Simulation summary

MnSe [P63/mmc], +1% [0001] uniaxial strain; DFT-PBE (remark: doubtful: the gap is so narrow that the bands may be crossed or inverted); calculated smallest direct gap: 0.523 eV [experiment: MnSe (F-43m): band gap 3.4 eV (film)]
InGaAl2N4 [P-42m]; MACE-MPA-0+D3(BJ) (machine-learned potential) (remark: without LO-TO splitting); highest zone-center phonon frequency: 686 cm⁻¹
MgCd2ZnTe4 [P3m1]; DFT-PBE; calculated smallest direct gap: 1.056 eV
SiGe [Cm]; GFN1-xTB (tight binding); bulk modulus: 77 GPa
InGaAl2Sb4 [Pmm2]; MACE-MPA-0+D3(BJ) (machine-learned potential); formation energy: -0.08 eV per atom
NaInZr2O6 [P4/mmm]; MACE-MPA-0 (machine-learned potential); formation energy: -2.47 eV per atom
FeCo3 [P4/mmm], ε_biax = +2% in the (001) plane, all other strains zero; DFT-PBEsol; mean distance to the nearest neighbour: 2.472 Å; shortest distance from Co to its first shell of neighbours: 2.460 Å; longest distance from Co to its first shell of neighbours: 2.533 Å
simple cubic Ge; DFT (LDA); bulk modulus: 81 GPa [experiment: Ge (4-coordinated, Fd-3m): bulk modulus 75 GPa]
ScTiGa2 [Pmm2]; DFT-PBE; calculated band gap: 0.00 eV
Sn3Ge6Si [R3m], (0001) plane strained biaxially by +1%; DFT (LDA); volume: 26.2 Å³ per atom
Mg2SnSe6S, two-dimensional (2D) nanosheet; vdW-DF; mean electron effective mass: 0.56 electron masses
Cs3RbClI3 [R-3m], (10-10) plane strained biaxially by +1%; MACE-MPA-0 (machine-learned potential); volume: 46.9 Å³ per atom
Na3Ba3BiP2 [P-6], shear strain of +1.8% between the [0001] and [11-20] directions; HSE06@PBE; calculated smallest direct gap: 1.114 eV
InGa3Se3S [P3m1], +1.6% biaxial strain in the (0001) plane; DFT (LDA); energy relative to the unstrained cell: 3.982 meV/atom; mean in-plane stress, positive in tension: 1.631 GPa
LaYAl4 [F-43m]; DFT-PBE; density of states within about 0.2 eV of the Fermi level: 0.667 states/eV per atom
InAlN2 [Cm], Cm configuration, 54% heteroatomic pairs; HSEsol; calculated band gap: 2.42 eV [experiment: Al0.5In0.5N (alloy, wurtzite, P63mc): optical gap 2.56 eV (film, sputtered on sapphire, degenerate n-type 10^20-10^21 cm-3, Burstein-Moss shifted)]
Sn3S4Se2 [Cm], (001) plane strained biaxially by -1.5%; PET-OMAD-S+D3(BJ) (machine-learned potential); energy relative to the unstrained cell: 4.154 meV/atom; mean in-plane stress, positive in tension: -2.114 GPa
Rb6SbPTe8 [Amm2]; DFT (r2SCAN); density: 4.054 g/cm³; mean distance to the nearest neighbour: 2.975 Å; lattice constant a: 13.20 Å; lattice constant b: 11.79 Å; lattice constant c: 8.880 Å; mean distance from the Rb site to its first shell of neighbours: 4.172 Å
Sr2TiNbO6 [P4/mmm]; DFT (r2SCAN); volume: 12.6 Å³ per atom
cubic SrTiO3 [Pm-3m], +1.2% uniaxial strain along [110]; DFT-PBEsol; mean electron effective mass: 0.54 electron masses [experiment: SrTiO3 (Pm-3m): electron mass 1.8 mₑ (roughly, a density-of-states mass, at light doping, below 9 K, from the electronic specific heat, on Nb-doped single crystals)]
NaTiSSe [Pmm2], (001) plane strained biaxially by +2%; DFT (LDA); volume: 25.1 Å³ per atom
ScPb2SbO6 [P4/mmm], +3.6% biaxial strain in the (100) plane, other dimensions held; hybrid DFT (HSE06); calculated band gap: 3.24 eV
ZnSe, (001) plane strained biaxially by +2.4%; rev-vdW-DF2; mean electron effective mass: 0.08 electron masses [experiment: unstrained ZnSe (F-43m): electron mass 0.17 m_e]
CoTlCrO4 [Imma]; PBE+U; largest spin moment on one atom: 2.940 μB